Ni2Co3Al3 (P4mm)
functional: WC
calculated band gap: 0.0 eV

WMoS2Se2 (P3m1)
functional: HSE06@PBE
calculated band gap: 1.1 eV
expt.: WMoS2Se2 (alloy, P63/mmc): optical gap = 1.74 eV (nanostructure, UV-Vis absorbance)

titanium tungsten oxide (TiWO₅) (Amm2, orthorhombic), -3.6% biaxial strain in the (001) plane, other dimensions held
functional: RPBE
calculated band gap: 0.0 eV

2H-WSe2 (P63/mmc), -0.5% biaxial strain in the (0001) plane
functional: PBE+D3(BJ)
calculated band gap: 0.9 eV
expt.: unstrained WSe2 (2H, P63/mmc): band gap = 1.2 eV

gallium aluminum nitride (GaAlN₂) (Cm, monoclinic), -1% biaxial strain in the (010) plane
functional: HSE06@PBE
calculated band gap: 4.1 eV

BaSnTi2O7 (Imma)
functional: r²SCAN
calculated band gap: 1.7 eV

zinc indium aluminum oxide (Zn₂InAl₃O₈) (R3̄m, rhombohedral)
functional: PBE0@PBE
calculated band gap: 5.3 eV

1T-tantalum disulfide
functional: LDA (VWN)
calculated band gap: 0.0 eV